Simulation summary

In6TeS5, freestanding sheet by HSE06@PBE -> calculated band gap 2.70 eV
LaBi2FeO6 in R3 by r2SCAN+rVV10 (remark: doubtful) -> harmonic mean of the directional hole effective masses 2.192 m_0
AlBSb2 in Pmma by rev-vdW-DF2 -> cell parameter a 7.046 angstrom, b-axis lattice constant 4.031 angstrom, length of lattice vector c 7.272 angstrom, crystal density 4.524 g/cm3, mean nearest-neighbour distance 2.273 angstrom, minimum first-shell coordination distance d_min of Sb 2.159 angstrom
cubic LaAlO3 in Pm-3m, +2.4% biaxial strain in the (001) plane by PW91 -> calculated band gap 3.14 eV; vs experiment: unstrained LaAlO3 (perovskite, R-3c): band gap 5.6 eV
Al5GaAs6 in P3m1, constrained to the GaAl5P6 lattice by HSE06@PBE -> calculated direct gap Eg,dir 2.748 eV
Sn2GeGa5 in P3m1 by DFT-PBEsol -> ΔHf 0.12 eV per atom
tetragonal perovskite barium metatitanate, biaxially strained by +2% in the (001) plane by DFT-PBE -> lowest zone-center optical phonon frequency (negative if imaginary) -241.4 1/cm
Re2YSiC in Cmcm, ε_[100] = -0.75%, uniaxial by DFT-PBEsol -> atomic volume 15.2 Å3/atom
SnGeSi14 in P-42m by PET-OMat-S (machine-learned potential) -> ΔHf 0.04 eV per atom
Ga2S2Se in P-3m1 by PBE+D3(BJ) (remark: without LO-TO splitting) -> highest optical phonon frequency at Γ 335 1/cm
Ga3CrNi2O8 in P1 by PBE+U -> highest spin moment of any atom 2.950 Bohr magnetons
Mo2S2SeTe in P3m1 by HSE06@PBE -> calculated band gap 0.88 eV
muriate of potash by rSCAN -> atomic volume 30.9 Å3/atom; vs experiment: volume 31.08 Å³/atom (298 K, diffraction)
magnesium tin nitride in P3m1 by DFT-PBEsol -> bulk modulus B 122 GPa
Al3GaSb4 in P-43m by GW (G0W0 from PBE) -> calculated band gap 0.92 eV
ZrCo6Ge6 in P6/mmm by DFT-PBE -> near-Fermi-level density of states (DOS, window half-width ≈ 0.4 eV) 0.763 states/eV per atom
delta-GaSe in P63mc, +1% uniaxial strain along [11-20], other dimensions held by r2SCAN+D3(BJ) -> mean nearest-neighbour distance 2.445 angstrom, minimum first-shell coordination distance d_min of Se 2.458 angstrom, maximum first-shell Se–neighbour separation r_max 2.465 angstrom
ε-elemental iron by EAM (force field) -> bulk modulus B 130 GPa; vs experiment: Fe (α (bcc), Im-3m): bulk modulus 167 GPa (300 K)
Ti2TaBa3O9 in P4/mmm, +3% uniaxial deformation along [110], cell otherwise fixed by MACE-MPA-0 (machine-learned potential) -> strain energy Es 10.67 meV atom⁻¹, uniaxial stress (tension positive) 8.125 GPa
GaIn3Se3S in P3m1 by SevenNet-l3i5+D3(BJ) (machine-learned potential) -> isotropic shear modulus μ (Hill approximation) 11.86 GPa, polycrystalline Young's modulus (Hill) 31.35 GPa, elastic stiffness constant C11 65.31 GPa, elastic stiffness constant C12 32.79 GPa, elastic stiffness constant C13 11.60 GPa, elastic stiffness constant C33 39.15 GPa
orthorhombic nickel monogermanide in Pnma, biaxially strained by -1% in the (001) plane by SevenNet-0 (machine-learned potential) -> strain energy Es 1.074 meV atom⁻¹, average of the two in-plane principal stresses (tension taken as positive) -1.240 GPa
Ga4Te3S in P3m1, -2% biaxial strain in the (0001) plane by PET-OMat-S+D3(BJ) (machine-learned potential) -> strain energy Es 6.679 meV atom⁻¹, average of the two in-plane principal stresses (tension taken as positive) -1.993 GPa
BaMgPCl in P4/nmm, on the lattice of BaMgAsCl by DFT-PBE -> near-Fermi-level density of states (DOS, window half-width ≈ 0.2 eV) 0.086 states/eV per atom
SnGe6Si in Cm by DFT-PBEsol -> near-Fermi-level density of states (DOS, window half-width ≈ 0.2 eV) 0.043 states/eV per atom